trigonal AlBNP (space group No. 156)
functional: r²SCAN+rVV10
remark: doubtful: two programs disagree under rev-vdW-DF2
cell length c: 9.202 Å

tetragonal CdAs₂ (cadmium diarsenide) (space group No. 98), biaxial ε∥ = -1%, (001) plane
functional: r2SCAN
cell parameter a: 7.973 Å
cell length c: 4.747 Å
mass density: 5.773 g/cm3
mean nearest-neighbour distance: 2.534 Å
minimum first-shell distance around As: 2.443 Å
maximum first-shell bond length around arsenic: 2.716 Å
lab value: unstrained CdAs2 (I4122): a = 7.95, c = 4.67 Å (powder, X-ray diffraction); unstrained CdAs2 (tetragonal, I4122): density = 5.64 g/cm³

rhombohedral YAlO₃ (yttrium orthoaluminate) (space group No. 155)
functional: PBE
remark: without LO-TO splitting
ω_max(Γ): 678 cm^-1

In4As3P (space group P-43m)
functional: PBE0
calculated E_gap: 0.00 eV

1T-titanium diselenide (space group No. 164), biaxial ε∥ = +1.5%, (0001) plane
functional: PBE+D3(BJ)
volume per atom: 21.0 Å³/atom
lab value: unstrained TiSe2 (P-3m1): volume = 21.80 Å³/atom (diffraction)

cubic Cd₃Se₄Zn (space group No. 215)
functional: PBEsol
calculated E_gap: 0.59 eV

orthorhombic NbRh (space group No. 51)
functional: r2SCAN
E_f: -0.43 eV/atom

Fe2Co3Ni3 (space group P4mm)
functional: EAM (force field)
bulk modulus K: 160 GPa

cubic CuIn₂O₄ (space group No. 227)
functional: MACE-MPA-0 (machine-learned potential)
Hill shear modulus: 41.21 GPa
Young's modulus (Voigt–Reuss–Hill average): 109.9 GPa
elastic stiffness coefficient c11: 150.8 GPa
elastic stiffness coefficient c12: 90.18 GPa
elastic stiffness coefficient c44: 50.63 GPa
Voigt-Reuss-Hill Poisson ratio ν_VRH: 0.334

trigonal C₉Si₃Sn₄ (space group No. 156), 6 GPa
functional: rev-vdW-DF2
near-Fermi-level density of states (DOS, window half-width ≈ 0.4 eV): 0.165 states/eV per atom

W (tungsten), biaxial ε∥ = +1%, (001) plane
functional: SCAN
near-Fermi-level density of states (DOS, window half-width ≈ 0.2 eV): 0.408 states/eV per atom
average vF: 8.693 10⁵ m/s

Ta3As5 (space group Pmmm), at 12 GPa
functional: LDA
calculated E_gap: 0.00 eV

monoclinic Ga₂O₅Ti (space group No. 15), +0.8% strain applied along the [010] axis
functional: optB88-vdW
strain energy: 0.440 meV/atom
uniaxial tensile stress (negative in compression): 1.683 GPa

orthorhombic CaO₆SrZr₂ (space group No. 38)
functional: HSE06@PBE
calculated E_gap: 5.46 eV

rhombohedral CoPd (space group No. 166), biaxial ε∥ = -2.25%, (0001) plane
functional: AM05
remark: not the ground state
total magnetic moment per atom: 0.00 μB per atom
lab value: unstrained CoPd (alloy, Fm-3m): saturation moment per atom = 1.165 μB (magnetic induction)

trigonal C₂GeSi₃ (space group No. 156)
functional: LDA
cell parameter a: 3.057 Å
cell length c: 18.91 Å
mass density: 3.925 g/cm3
mean nearest-neighbour distance: 2.033 Å

L10 CoPt, FM state
functional: PBEsol
volume per atom: 12.9 Å³/atom
lab value: CoPt (P4/mmm): volume = 13.34 Å³/atom (diffraction)

hexagonal CrTe₄W (space group No. 187), biaxial ε∥ = +2.4%, (0001) plane
functional: rev-vdW-DF2
volume per atom: 26.1 Å³/atom

orthorhombic O₈P₂Te (space group No. 58), (001) in-plane biaxial strain of +4.5%, no out-of-plane cell relaxation
functional: PBE
mean nearest-neighbour distance: 1.593 Å
minimum first-shell distance around O: 1.460 Å
maximum first-shell bond length around oxygen: 1.623 Å

tetragonal Ge₂Si (space group No. 119), biaxial ε∥ = -2%, (110) plane
functional: GFN1-xTB (tight binding)
softest optical mode frequency at q = 0 (negative if unstable): 65.21 cm^-1

alpha-tin (space group No. 227)
functional: GFN1-xTB (tight binding)
Hill shear modulus: 16.06 GPa
Young's modulus (Voigt–Reuss–Hill average): 44.15 GPa
elastic stiffness coefficient c11: 74.84 GPa
elastic stiffness coefficient c12: 50.69 GPa
elastic stiffness coefficient c44: 19.44 GPa
Voigt-Reuss-Hill Poisson ratio ν_VRH: 0.375
lab value: C11 = 69 GPa (semiconducting form), C12 = 29 GPa (diamond), C44 = 32 GPa (inelastic neutron scattering data); Sn (I41/amd): Poisson's ratio = 0.36; Sn (body-centred tetragonal, I41/amd): Young's modulus = 55 GPa; Sn (β, I41/amd): shear modulus = 18 GPa

GaN (gallium nitride), biaxial ε∥ = +3%, (112̄0) plane
functional: PBE
strain perpendicular to the (112̄0) plane: -1.555 %

L10-ordered IrMn, biaxial ε∥ = +2.4%, (110) plane
functional: PBE
cell parameter a: 2.720 Å
cell length c: 3.697 Å
mass density: 15.02 g/cm3
mean nearest-neighbour distance: 2.639 Å
minimum first-shell distance around Mn: 2.639 Å
maximum first-shell bond length around manganese: 2.720 Å
lab value: unstrained IrMn (P4/mmm): a = 2.726, c = 3.643 Å (diffraction)

monoclinic AgAl₆Hf₄Zn (space group No. 12), strained +3% in shear between [010] and [100]
functional: PW91
near-Fermi-level density of states (DOS, window half-width ≈ 0.4 eV): 0.564 states/eV per atom